r2SCAN+U predicts that MnNiTeO<sub>6</sub> [P4<sub>2</sub>nm, tetragonal] has a spin polarisation of the current along its most favourable direction of 0.0 %, a largest altermagnetic splitting between spin-up and spin-down bands of 0.00 eV, an average altermagnetic spin splitting of 0.000 eV and an energy gain of the most stable altermagnetic configuration over the lowest non-altermagnetic one of -11.5 meV per magnetic atom.
r2SCAN+U+rVV10 gives Fe<sub>2</sub>K<sub>3</sub>Cl<sub>7</sub>F<sub>2</sub> [Cm, monoclinic] a ρ of 2.74 g/cm³.
GGA-PBEsol gives RuRh<sub>2</sub>O<sub>6</sub> [P4<sub>2</sub>/mnm, tetragonal] a formation energy of -0.99 eV/atom.
GGA-PBE predicts that FeRbSiO<sub>4</sub> [P6<sub>3</sub>, hexagonal] has a maximum on-site magnetic moment of 3.57 μB, a magnetic polarization J of 0.00 T and an E(lowest non-FM order) − E(FM) of -28.6 meV per magnetic atom.
r2SCAN0 predicts that AlNaF<sub>4</sub> [Cmcm, orthorhombic] has a calculated E<sub>g</sub>^dir of 10.56 eV, a ρ of 3.01 g/cm³ and an E<sub>hull</sub> (compound itself excluded from the hull) of 1 meV per atom.
r²SCAN gives MgLaSi [Pnma, orthorhombic] a magnetic moment per atom of 0.00 μ_B/atom.
r2SCAN+U predicts that TcReMnMgO<sub>6</sub> [P1, triclinic] has a calculated E<sub>g</sub>^dir of 1.27 eV.
r2SCAN+rVV10 predicts that La<sub>2</sub>C<sub>3</sub>N<sub>6</sub> [R-3c, rhombohedral] has a calculated E<sub>g</sub>^dir of 4.03 eV.
r²SCAN predicts that Ni<sub>4</sub>H [Pm-3m, cubic] has a ρ of 8.84 g/cm³, an E<sub>hull</sub> (compound itself excluded from the hull) of 51 meV per atom, a cohesive energy of 4.14 eV/atom and an electronic density of states at the Fermi level N(E<sub>F</sub>) of 1.18 per eV per atom.
diffusion Monte Carlo on cohesion (with LDA's fixed nodes, against r2SCAN) gives CaCl2F8 [P4/mcc] a cohesive energy correction ΔE<sub>coh</sub> from diffusion quantum Monte Carlo of -0.27 eV/atom.
GGA-PBE predicts that O'3-MnNaO<sub>2</sub> has a maximum on-site magnetic moment of 3.06 μB, a magnetic polarization J of 0.00 T and an E(lowest non-FM order) − E(FM) of -115.9 meV per magnetic atom. In the lab, it shows an ordered moment of 2.92 μB (for Mn, neutron powder diffraction).
r²SCAN gives NbCr<sub>3</sub>Ag<sub>2</sub>S<sub>8</sub> [C2, monoclinic] (remark: the magnetic order is undecided) a magnetic moment per atom of 0.64 μ_B/atom.
r²SCAN predicts that AlCuGe<sub>2</sub>As<sub>4</sub> [I-42m, tetragonal] has a V/N of 22.2 Å3/atom.
r2SCAN+rVV10 predicts that CuSe<sub>2</sub>Cl [P2<sub>1</sub>/c, monoclinic] has a V/N of 23.3 Å3/atom.
r²SCAN predicts that MgBa<sub>2</sub>PoO<sub>6</sub> [Fm-3m, cubic] has a magnetic moment per atom of 0.00 μ_B/atom.
HSE predicts that GaLi<sub>2</sub>BSe<sub>4</sub> [I-4, tetragonal] has a V/N of 20.7 Å3/atom.
r²SCAN gives Fe<sub>6</sub>Sr<sub>5</sub>O<sub>8</sub>N<sub>4</sub> [C2, monoclinic] a maximum on-site magnetic moment of 3.44 μB, a magnetic polarization J of 0.00 T and an E(lowest non-FM order) − E(FM) of -628.9 meV per magnetic atom.
r2SCAN+rVV10 gives Cs<sub>2</sub>GeI<sub>4</sub>Cl<sub>2</sub> [I4/mmm, tetragonal] a ρ of 4.45 g/cm³, an E<sub>hull</sub> (compound itself excluded from the hull) of 53 meV per atom and a cohesive energy of 2.73 eV/atom.
r²SCAN predicts that orthorhombic YF3 [Pnma] has an incompressibility of 123 GPa.
HSE gives MnNaSe<sub>2</sub> [Pm, monoclinic] a calculated E<sub>g</sub>^dir of 1.06 eV.
PBEsol against the same mixture gives ScNiAsO<sub>6</sub> [P312, trigonal] (compare: mixture) a PBEsol energy relative to the mixture of competing phases of -108 meV per atom.
HSE predicts that BiCa<sub>2</sub>H [P4/nmm, tetragonal] has a calculated band gap of 0.85 eV.
DD-r2SCANH with spin-orbit coupling gives ilmenite-type TiCdO<sub>3</sub> a calculated band gap of 5.22 eV. In experiments on TiCdO3 (R-3), the band gap is 4.03 eV (film, 174.85 nm, UV-Vis transmission).
HSEsol predicts that CsCl-type CsAu [Pm-3m] has a magnetic moment per atom of 0.00 μ_B/atom.
r2SCAN+rVV10 gives HgCuK<sub>4</sub>O<sub>4</sub> [Imma, orthorhombic] a V/N of 22.9 Å3/atom.
GGA-PBE gives Ag3BO3-I [R32] a magnetic moment per atom of 0.00 μ_B/atom.
r²SCAN predicts that LuGdO<sub>3</sub> [R3c, rhombohedral] has a formation energy of -3.75 eV/atom.
HSE gives SrCsI<sub>3</sub> [Cmcm, orthorhombic] a calculated band gap of 4.84 eV.
r²SCAN predicts that LaBN [Cmcm] has a formation energy of -1.22 eV/atom.
r2SCAN+rVV10 predicts that Mg4Os2Be [I4/mmm] has a formation energy of 0.36 eV/atom.
r²SCAN predicts that Cs2PtCl5 [P4/mmm] has a ρ of 3.94 g/cm³, an E<sub>hull</sub> (compound itself excluded from the hull) of 17 meV per atom, a cohesive energy of 3.24 eV/atom and an electronic density of states at the Fermi level N(E<sub>F</sub>) of 0.05 per eV per atom.
r2SCAN+rVV10 predicts that GaLi<sub>3</sub>O<sub>3</sub> [Pm-3m, cubic] has a magnetic moment per atom of 0.00 μ_B/atom.